Calculated properties

Hf<sub>2</sub>In<sub>2</sub>O<sub>7</sub> (C2/m); HSE06 hybrid DFT; calculated minimum direct energy gap 4.286 eV
Al<sub>6</sub>P<sub>5</sub>As (C222); PET-OMAD-S (machine-learned potential) (remark: without LO-TO splitting); maximum zone-center phonon frequency (no LO-TO splitting) 437 cm-1
Ni<sub>2</sub>RhTi (I4/mmm); MACE-MPA-0 (machine-learned potential); elastic stiffness c44 124.4 GPa; Poisson's ratio ν<sub>H</sub> in the Hill approximation 0.310; longitudinal acoustic velocity (polycrystalline average) 6.129 km s⁻¹; S-wave velocity of the polycrystalline material 3.217 km s⁻¹; Debye temperature from elastic constants 457.3 K
Zn<sub>3</sub>Au<sub>4</sub>Sc (P4/mmm), at the lattice parameters of TiAu<sub>4</sub>Zn<sub>3</sub>; r2SCAN meta-GGA; electronic DOS in a window of about ±0.2 eV centered on the Fermi energy 0.312 states/eV per atom
Hf<sub>2</sub>ZrCaO<sub>7</sub> (C2), ε<sub>biax</sub> = +2% in the (001) plane, all other strains zero; DFT (PBEsol); calculated minimum direct energy gap 4.568 eV
HfKCsF<sub>6</sub> (P312); MS-PBEl; E<sub>f</sub> -3.39 eV atom⁻¹
ordered CuIn<sub>0.5</sub>Ga<sub>0.5</sub>SeS (Fmm2); B3LYP; calculated band gap 1.38 eV; vs experimental value: CuIn0.5Ga0.5SeS (alloy, I-42d): band gap = 1.56 eV (nanostructure, 295 K, optical absorption)
TaV2C2 (R-3m); PBEsol+DMFT; largest persistent d-electron local moment in the paramagnet 0.152 Bohr magnetons; max. instantaneous d moment 1.778 Bohr magnetons; m*/m<sub>band</sub> 1.210
GaZn<sub>2</sub>YMg (I-4m2); DFT (PBEsol); E<sub>f</sub> -0.36 eV atom⁻¹
MgSr<sub>2</sub>Ba (Fm-3m); PET-OMat-S (machine-learned potential) (remark: without LO-TO splitting); maximum zone-center phonon frequency (no LO-TO splitting) 121 cm-1
BaP (P-62m); PET-MAD-S 1.6 (machine-learned potential); mean phonon thermal conductivity κ<sub>ph</sub> at a temperature of 300 K 3.214 W m-1 K-1; basal-plane (⊥ c) lattice thermal conductivity at T = 300 K 3.103 W m-1 K-1; c-axis component of the lattice thermal conductivity tensor at 300 K 3.436 W m-1 K-1; directionally averaged lattice thermal conductivity at 300 K without isotope scattering 3.225 W m-1 K-1
Nb<sub>4</sub>CN<sub>3</sub> (P-3m1); DFT (PBEsol); electron-phonon resistivity at 300 K 20.8 uOhm cm
Sr2AuP (Fm-3m); MS2; CBM effective mass 0.16 mₑ
rubidium bromide (P6<sub>3</sub>/mmc); WC; mean atomic volume 40.3 Å³/atom; vs experimental value: RbBr (Fm-3m): volume = 40.65 Å³/atom (diffraction)
InPd<sub>6</sub>Ti (P4/mmm); DFT (PBEsol); electronic DOS in a window of about ±0.2 eV centered on the Fermi energy 0.460 states/eV per atom; G<sub>VRH</sub> 72.21 GPa; Young's modulus (Voigt–Reuss–Hill average) 191.9 GPa; elastic stiffness c11 246.9 GPa; elastic stiffness c12 162.5 GPa; elastic stiffness c13 155.3 GPa
InFe (P6/mmm); SCAN+rVV10; mean atomic volume 18.0 Å³/atom
IrLiCs<sub>2</sub>Cl<sub>6</sub> (Fm-3m); HSE12s; lowest zone-center optical phonon frequency (negative if imaginary) -79.37 cm-1
AlZn<sub>3</sub>Ba<sub>2</sub> (Cm); TM (remark: doubtful: it includes the strain energy of another functional's geometry); E<sub>f</sub> -0.11 eV atom⁻¹
RbBrF<sub>2</sub> (P6<sub>3</sub>/mmc), (0001)-plane biaxial strain: +2%; DFT (PBEsol); strain-induced change in total energy 1.036 meV atom⁻¹; half-trace of the in-plane stress tensor (compression negative) 0.352 GPa
NbTiSi<sub>4</sub>C<sub>6</sub> (Pmm2); DFT (PBEsol); Debye temperature from elastic constants 680.3 K
MgScPtAu (F-43m), on the lattice of MgScPtCu; HSE06 hybrid DFT; calculated band gap 0.00 eV
ordered HfPtSe<sub>3.5</sub>Te<sub>0.5</sub> (Pm); r2SCAN+D3(BJ); E<sub>f</sub> -0.88 eV atom⁻¹
InNi<sub>2</sub>PdSb (P3m1); DFT (PBEsol); E<sub>f</sub> -0.27 eV atom⁻¹
La<sub>2</sub>AsSe (Pmmn); HSE06 hybrid DFT (remark: doubtful: it includes the strain energy of another functional's geometry); E<sub>f</sub> -2.08 eV atom⁻¹
Cu<sub>3</sub>Pt (Pm-3m), +1% axial strain in the [110] direction; DFT (PBEsol) (remark: without LO-TO splitting); maximum zone-center phonon frequency (no LO-TO splitting) 240 cm-1
ordered Ba<sub>0.25</sub>Sr<sub>0.5</sub>Ca<sub>0.25</sub>Se<sub>0.5</sub>S<sub>0.5</sub> (P2/m); SG4 (remark: doubtful: it includes the strain energy of another functional's geometry); E<sub>f</sub> -1.98 eV atom⁻¹
MgAgAsS<sub>4</sub> (I-4); HSE06 hybrid DFT; calculated minimum direct energy gap 3.031 eV
CrW<sub>2</sub>Si<sub>2</sub>C<sub>5</sub> (P3m1); PBEsol+SOC; net spin moment 0.13 μB per atom
GaAg<sub>5</sub>Zr (P4/mmm); DFT (PBEsol); mean atomic volume 18.4 Å³/atom
Zn<sub>2</sub>PdY<sub>3</sub> (P-3m1); HSE12s; calculated band gap 0.00 eV
hafnium(IV) selenide (R-3m), at the lattice parameters of TiSe<sub>2</sub>; rVV10; electronic DOS in a window of about ±0.2 eV centered on the Fermi energy 0.168 states/eV per atom; mean Fermi speed 4.681 10⁵ m/s
InBrCl<sub>2</sub> (P1); HSE06+D3; highest zone-center phonon frequency of the computed cell 276.3 cm-1; ΔH<sub>mix</sub> relative to InCl<sub>3</sub> (C2/m) and InBr<sub>3</sub> (C2/m) 2.681 meV atom⁻¹